- rhombohedral Al1 In1 N2 [R-3m, #166], at 10 gigapascals: PBEsol on HSE06 bands with spin–orbit coupling electron mobility at 300 K (mean over directions) 639.5 cm²/(V s), electron mobility at 300 K (in the basal plane) 597.6 cm²/(V s), electron mobility at 300 K (along c) 723.2 cm²/(V s), hole mobility at 300 K (mean over directions) 87.31 cm²/(V s), hole mobility at 300 K (in the basal plane) 62.16 cm²/(V s), hole mobility at 300 K (along c) 137.6 cm²/(V s)
- monoclinic Br1 Cl1 I1 Li3 [Cc, #9], under biaxial strain of +1.5% in the (100) plane: r2SCAN lowest optical phonon at the zone centre (negative if imaginary) 38.66 cm⁻¹, mean electronic relative permittivity 2.733, long-wavelength refractive index (mean over directions) 1.653
- trigonal Hg2 Se1 Te3 Zn2 [P3m1, #156], under biaxial strain of -2.4% in the (10-10) plane: HSE06 volume 30 Å³ per atom
- hexagonal Hf3 Zr1 [P-6m2, #187]: r²SCAN-L volume 23 Å³ per atom
- KNa2P [Pmmn], +0.75% biaxial strain in the (001) plane: PBEsol volume 28 Å³ per atom
- AcZn2PN4 [I-42m]: PBEsol hole mass (harmonic mean over directions) 0.751 m_e, shear modulus (Hill average) 72.99 GPa, Young's modulus (Hill average) 190.2 GPa, elastic constant C11 279.3 GPa, elastic constant C12 132.8 GPa
- tetragonal Ni1 Ru1 Sc2 [P4/mmm, #123]: HSE06 density of states within about 0.2 eV of the Fermi level 0.263 states/eV per atom
- orthorhombic I5 Li2 Rb3 [Immm, #71]: r²SCAN+D3(BJ) mean electronic relative permittivity 3.090, long-wavelength refractive index (mean over directions) 1.758
- tetragonal Al3 As2 P1 [I-4m2, #119], at 3 gigapascals: r2SCAN (remark: doubtful: two programs disagree under PBEsol) lattice thermal conductivity along the c axis at 300 K 50.64 W/(m K)
- chi-WCo3, under biaxial strain of -2% in the (0001) plane: HSE06 net magnetic moment 0.6 μB per atom
- tetragonal Hf1 In1 N1 Y2 [P4/mmm, #123]: PBEsol bulk modulus 109 GPa
- In2S2Te [Immm]: PBEsol+D3(BJ) (remark: doubtful: it includes the strain energy of another functional's geometry) formation energy -0.4 eV per atom
- trigonal S1 Sb1 [P-3m1, #164], shear strain of +1.5% between the [11-20] and [0001] directions: vdW-DF-C09 energy relative to the unstrained cell 0.622 meV/atom, shear stress 0.558 GPa
- orthorhombic Te1 Ti5 [Cmmm, #65]: PBEsol density of states within about 0.2 eV of the Fermi level 1.332 states/eV per atom, shear modulus (Hill average) 33.86 GPa, Young's modulus (Hill average) 92.78 GPa, Poisson's ratio (Hill average) 0.370, longitudinal speed of sound in a polycrystal 5.259 km/s, transverse speed of sound in a polycrystal 2.387 km/s
- CuV2O6 [P-1], -1% uniaxial strain along [001]: HSEsol largest spin moment on one atom 0.738 μB [lab value: unstrained CuV2O6 (triclinic, P-1): ordered moment 0.72 μB (for Cu, 0 K, powder neutron diffraction with NMR extrapolation)]
- rhombohedral Cd1 Hg3 Mg1 S5 [R3m, #160]: PBEsol elastic constant C33 90.35 GPa, elastic constant C44 14.14 GPa, Poisson's ratio (Hill average) 0.374, longitudinal speed of sound in a polycrystal 3.670 km/s, transverse speed of sound in a polycrystal 1.647 km/s, elastic Debye temperature 190.0 K